Simulation summary

B2 TlCl / LAK (remark: without LO-TO splitting) / top zone-centre optical mode: 47 cm^-1 [experiment: zone-centre TO phonon = 63 cm⁻¹ (infrared reflectivity oscillator fit)]
Nb₂Bi₂SrO₉ (Cmc2₁, #36) / revPBE (remark: without LO-TO splitting) / top zone-centre optical mode: 831 cm^-1
Ti₄AlN₃ MAX phase / OFR2 (remark: without LO-TO splitting) / top zone-centre optical mode: 614 cm^-1 [experiment: highest zone-centre phonon = 596 cm⁻¹ (highest Raman-active mode, E1g, Raman spectroscopy)]
rhombohedral Bi2Te3 (R-3m) / PBEsol, harmonic, on the crystal relaxed again in that (remark: without LO-TO splitting) / top zone-centre optical mode: 139 cm^-1 [experiment: highest zone-centre phonon = 134 cm⁻¹ (tetradymite, Raman spectroscopy)]
rock-salt BaSe (Fm3̄m, #225) / PBE0 (remark: without LO-TO splitting) / top zone-centre optical mode: 105 cm^-1 [experiment: highest zone-centre phonon = 100 cm⁻¹ (infrared reflection TO mode)]
AlNb₂C MAX phase (P6₃/mmc, #194) / r²SCAN+rVV10 (remark: without LO-TO splitting) / top zone-centre optical mode: 640 cm^-1
B1 RbBr / HSEsol (remark: without LO-TO splitting) / top zone-centre optical mode: 87 cm^-1 [experiment: RbBr (Fm-3m): highest zone-centre phonon = 88 cm⁻¹ (film, far-infrared transmission)]
zinc-blende CuCl / optB86b-vdW (remark: without LO-TO splitting) / top zone-centre optical mode: 151 cm^-1 [experiment: highest zone-centre phonon = 166 cm⁻¹ (4.2 K, inelastic neutron scattering)]